Computed values

crystal; symmetry; case; theory; remark; result; expt.
monoclinic Mg2Cd2Se3Te; Cm; neutral V_Se defect (next to 3 Cd and 1 Mg), 32-atom simulation cell; LDA; -; "computed largest Eg near the Fermi energy 1.222 eV; computed energy separation between the highest filled and lowest empty states 1.222 eV"; -
murdochite-type Mg6MnO8; -; neutral V_O defect (5-fold site), 30-atom simulation cell; HSE06; -; "computed largest Eg near the Fermi energy 1.292 eV; computed energy separation between the highest filled and lowest empty states 1.292 eV; net spin magnetic moment per cell 6 μ_B; largest atomic spin magnetic moment 3.221 μ_B"; -
chalcopyrite silver aluminum diselenide; -; S_Se defect, substitution level 1/16; r2SCAN+D4; -; "computed largest Eg near the Fermi energy 1.866 eV; computed energy separation between the highest filled and lowest empty states 1.866 eV"; undoped AgAlSe2 (I-42d): band gap = 2.7 eV (powder, diffuse reflectance)
rhombohedral Mg2Cd4ZnSe7; R3m; -; HSE06; -; "computed largest Eg near the Fermi energy 1.884 eV; computed energy separation between the highest filled and lowest empty states 1.884 eV"; -
tetragonal AgAlSiTe4; I-4; neutral Li_i defect, 35-atom simulation cell; HSE06; doubtful: the k-mesh, or the interpolation on it, may be too coarse; computed largest Eg near the Fermi energy 1.708 eV; -
Cu2CdSnSSe3; Cm; -; r2SCAN0; doubtful; computed largest Eg near the Fermi energy 1.747 eV; -
Al2SiTe; I-42d; Ga substituting for Al, 1 in 16; HSE06; -; "computed largest Eg near the Fermi energy 1.585 eV; computed energy separation between the highest filled and lowest empty states 1.585 eV"; -
monoclinic InAl7N8; Pm; As_N defect (site 5 of 8), substitution level 1/16; RS-DDH; -; "computed largest Eg near the Fermi energy 3.169 eV; computed energy separation between the highest filled and lowest empty states 3.169 eV"; -
trigonal In4GaAl3N8; P3m1; B_Al defect (site 3 of 3), substitution level 1/9; HSE06; -; "computed largest Eg near the Fermi energy 1.617 eV; computed energy separation between the highest filled and lowest empty states 1.617 eV"; -
rhombohedral KNa2YCl6; R3; Te_Cl defect (site 1 of 2), substitution level 1/18; HSE06; -; "computed largest Eg near the Fermi energy 2.940 eV; computed energy separation between the highest filled and lowest empty states 1.478 eV; net spin magnetic moment per cell 1 μ_B; largest atomic spin magnetic moment 0.649 μ_B"; -
orthorhombic yttrium selenide fluoride; Pnma; neutral V_Se defect, 24-atom simulation cell; OFR2; -; "computed largest Eg near the Fermi energy 1.666 eV; computed energy separation between the highest filled and lowest empty states 0.357 eV"; -
β-distrontium silicate; P21/c; Ag_Sr defect (8-fold site), substitution level 1/8; BLYP; -; "computed largest Eg near the Fermi energy 3.576 eV; computed energy separation between the highest filled and lowest empty states 0.408 eV"; -
α-aluminium oxide; -; Au_Al defect, substitution level 1/16; DD-RSH-CAM; doubtful; computed largest Eg near the Fermi energy 5.031 eV; undoped Al2O3 (α, R-3c): band gap = 8.8 eV (300 K)
monoclinic Sr3SiCl2; C2/m; Te_Cl defect, substitution level 1/10; HSE06; -; "computed largest Eg near the Fermi energy 0.353 eV; computed energy separation between the highest filled and lowest empty states 0.000 eV"; -
monoclinic HgZn4S2Te3; Cm; neutral V_S defect (next to 4 Zn), 30-atom simulation cell; PBEsol; -; "computed largest Eg near the Fermi energy 0.695 eV; computed energy separation between the highest filled and lowest empty states 0.695 eV"; -
tetragonal Mg2HgZnTe4; P-4m2; In_Zn defect, substitution level 1/4; HSE06; -; "computed largest Eg near the Fermi energy 1.413 eV; computed energy separation between the highest filled and lowest empty states 0.000 eV"; -